Simulation summary

With r2SCAN, we obtain for GaMg2P2Rh5 in P4/mbm, tetragonal a V/N of 14.4 Å3/atom. With r2SCAN, we obtain for V6AuSn in Pm-3 a V/N of 15.2 Å3/atom. With r²SCAN+rVV10, we obtain for Br2Cl4K2Re in C2/m, monoclinic a V/N of 27.3 Å3/atom. With r2SCAN, we obtain for Li2O6PaW in P-1, triclinic a V/N of 11.7 Å3/atom. Calculations on Fe13La6Sn in I4/mcm, tetragonal with r2SCAN yield a V/N of 20.3 Å3/atom. Calculations on ZnRu2(NH3)6Br7 in P21/m with r²SCAN+rVV10 yield a V/N of 13.4 Å3/atom. Calculations on CLa4OS2 in P2/m, monoclinic with r2SCAN yield a V/N of 22.3 Å3/atom. Calculations on fassinaite (CO6Pb2S2) with r2SCAN yield a V/N of 15.0 Å3/atom. Experiment gives it a volume of 14.92 Å³/atom (diffraction). With r2SCAN, we obtain for Ca2LaSr in R-3m, rhombohedral a V/N of 44.9 Å3/atom. Calculations on Y3MgIn4Te8 in R-3m with r²SCAN+rVV10 yield a V/N of 31.9 Å3/atom. With r²SCAN+rVV10, we obtain for BrCaCl2Li in P21/m, monoclinic a V/N of 26.0 Å3/atom. Calculations on KNbS6 in Cc, monoclinic with r2SCAN yield a V/N of 24.6 Å3/atom. Calculations on Al2La3Pt4 in C2/m, monoclinic with r2SCAN yield a V/N of 22.3 Å3/atom. Calculations on C13H12BrF3O2 in P21, monoclinic with r²SCAN+rVV10 yield a V/N of 10.1 Å3/atom. With r2SCAN, we obtain for ScIn(AsO4)2 in I-4m2 a V/N of 11.8 Å3/atom. With r2SCAN, we obtain for Li4Pa3S8 in C2, monoclinic a V/N of 24.1 Å3/atom.